| formula | symmetry | system | experiment | theory | remark | result |
|---|---|---|---|---|---|---|
| MoNbC₂ | #25 | (001) plane strained biaxially by +0.5% | - | r²SCAN | - | mean atomic volume 11.0 A^3/atom |
| PdPtNb₂Si₂ | #31 | (001) plane strained biaxially by +2% | - | GGA-PBEsol | - | D(E) averaged from about 0.4 eV below to about 0.4 eV above EF 0.563 states/eV per atom; strain-induced change in total energy 12.65 meV/atom; mean in-plane stress σ∥ (positive = tensile) 6.830 GPa |
| NbRuBa₂O₆ | #123 | +3% (110) biaxial strain, out-of-plane dimension fixed | - | LDA (VWN) | - | net spin moment 0.07 μ_B/atom |
| WMoO6 | - | sheet, -2% uniaxial strain in its plane, at right angles to a shortest lattice vector | - | PET-OMAD-S (machine-learned potential) | doubtful | strain-induced change in total energy 5.053 meV/atom; uniaxial stress (tension positive) -5.194 N/m |
| InB₃Sb₄ | #6 | - | - | PET-MAD-S 1.6 (machine-learned potential) | - | lowest zone-center optical phonon frequency (negative if imaginary) 44.03 cm^-1 |
| HgCd2Zn2S5 | R3m | - | - | GGA-PBEsol | - | theoretical direct band gap 0.575 eV |
| Fe₃Mo₃Ge₂ | #47 | - | - | GGA-PBE | - | maximum first-shell bond length around molybdenum 2.919 Å |
| rock-salt GaAs | #225 | - | GaAs (F-43m): volume = 22.59 Å³/atom (diffraction) | MACE-MPA-0 (machine-learned potential) | - | mean atomic volume 19.0 A^3/atom |
| SnPtS4 | C2/m | +3% biaxial strain in the (001) plane, other dimensions held | - | GW (G0W0@PBE) | - | theoretical energy band gap 1.43 eV |
| MoS₂ | - | 2D sheet, +1.2% equibiaxial in-plane strain | - | non-SCC DFTB+LJ (tight binding) | - | lowest zone-center optical phonon frequency (negative if imaginary) 480.8 cm^-1 |
| CuNi₂Mn | #65 | ε_[100] = +0.5%, uniaxial | - | PET-OMat-S (machine-learned potential) | doubtful: it relaxed to a cell whose proportions differ from the given one's by over 8% | strain-induced change in total energy 0.111 meV/atom; uniaxial stress (tension positive) 0.643 GPa |
| InAlN2 | P3m1 | +3% uniaxial strain along [0001], other dimensions held | Al0.5In0.5N (alloy, wurtzite, P63mc): optical gap = 2.56 eV (film, sputtered on sapphire, degenerate n-type 10^20-10^21 cm-3, Burstein-Moss shifted) | PBE0@PBE | - | theoretical direct band gap 2.127 eV |